Computed values

cubic perovskite NbO3Sr [Pm-3m] was studied in MS2, where its calculated electronic band gap equals 0.0 eV.

AgF4Ni [Cmmm] was studied in DFT (PBE) (remark: doubtful), where its mean density of states in a window of roughly ±0.2 eV centred on E_F equals 0.357 states/eV per atom and its spin polarisation near the Fermi level equals 41.87 %.

Within optB88-vdW, ClNbP [P3m1] is found to have a volume of 20 A^3/atom.

Within DFT (PBE), As2AuBa2Pt [P-6m2] (+1.5% biaxial strain in the (11-20) plane) is found to have a lattice parameter a of 4.497 Å, a unit-cell edge length c of 9.659 Å, a crystal density of 8.127 g/cc, an average nearest-neighbor distance of 2.862 Å, a distance from platinum to the closest atom in its first coordination shell of 2.569 Å and a distance from platinum to the furthest atom in its first coordination sphere of 2.599 Å.

Al2MoRh [P4/mmm] was studied in DFT (PBE), where its crystal density equals 7.272 g/cc, its average nearest-neighbor distance equals 2.660 Å, its lattice parameter a equals 4.453 Å, its unit-cell edge length c equals 2.911 Å and its Mo-site bond length averaged over the 8 nearest neighbours equals 2.660 Å.

Within r2SCAN meta-GGA, Sr2F3Cl [R3m] is found to have an ε_∞ (isotropic average) of 2.319, a static refractive index n(0) averaged over directions of 1.523 and a refractive index difference n_e − n_o of -0.007.

Within DFT (PBE), CaAgAs [P-62m] is found to have a lattice parameter a of 7.256 Å, a unit-cell edge length c of 4.308 Å, a crystal density of 5.653 g/cc, an average nearest-neighbor distance of 2.848 Å, a distance from silver to the closest atom in its first coordination shell of 2.767 Å and a distance from silver to the furthest atom in its first coordination sphere of 3.386 Å. Experiment gives it a = 7.204, c = 4.27 Å (hexagonal P-62m, powder XRD).

AlSb [F-43m] (+3% uniaxial strain along [001], other dimensions held) was studied in DFT (PBEsol) (remark: doubtful), where its ε_∞ (isotropic average) equals 12.40. As measured, unstrained AlSb (cubic, F-43m) has an electronic permittivity of 9.88.

Within vdW-DF-cx, Br2HfMnO2 [Cmm2] (remark: doubtful) is found to have an electron effective mass m* of 3.01 m_e.

Within DFT (PBE), HgSe4TeZn4 [Imm2] (+1.2% biaxial strain in the (001) plane) is found to have a distance from tellurium to the furthest atom in its first coordination sphere of 2.647 Å and an out-of-plane strain ε_⊥ for the (001) orientation of -1.435 %.

Within PBEsol0, GeSi3 [P3m1] (+2% biaxial strain in the (10-10) plane) is found to have a calculated electronic band gap of 1.4 eV.

Within DFT (PBE), InLiOTe [Pmm2] (remark: doubtful: it includes the strain energy of another functional's geometry) is found to have an E_f of -0.9 eV per atom.

AgInSTe [I212121] (-0.75% uniaxial strain along [010]) was studied in DFT (PBEsol), where its distance from silver to the furthest atom in its first coordination sphere equals 2.760 Å and its mean lateral strain ε_lat equals 0.338 %.

Within DFT (PBEsol), GeSi7 [Cm] (remark: without LO-TO splitting) is found to have a highest Γ-point phonon frequency of 501 cm^-1.

defect chalcopyrite cadmium gallium telluride was studied in DFT-LDA, where its volume equals 30 A^3/atom. Experiment gives it a volume of 31.32 Å³/atom (diffraction).

sodium yttrium fluoride [R-3m] was studied in DFT (PBE), where its calculated electronic band gap equals 6.9 eV.